Computed values

Calculations on CaPt₃Y₂ [P4/mmm] with GGA-PBEsol yield a density of states within about 0.4 eV of the Fermi level of 0.460 states/eV per atom and a highest zone-centre vibration of the computed cell of 219.6 cm⁻¹.
With LDA, we obtain for Ge₃PbSiSn₇ [P3m1] (under 3 GPa pressure) a volume of 27.7 Å³/atom.
With r²SCAN, we obtain for GaMg₅Sn [P4/mmm] a density of states within about 0.2 eV of the Fermi level of 0.265 states/eV per atom.
Calculations on Al4NP2As [P-4m2] with PET-MAD-S 1.6 (machine-learned potential) yield a formation energy of -0.70 eV/atom.
As measured, Ni5Sc (P6/mmm) has a volume of 12.34 Å³/atom (diffraction). With GGA-PBEsol, we obtain for Ni₅Sc [Cmmm] a volume of 11.6 Å³/atom.
Calculations on CaLa2Ga3 [P4/mmm] with HSE06 yield a bulk modulus of 48 GPa.
With r2SCAN+rVV10, we obtain for RhTa [P4/mmm] a volume of 15.5 Å³/atom.
With PET-OMAD-S (machine-learned potential), we obtain for CsScTe2 [C2/c] a bulk modulus of 10 GPa.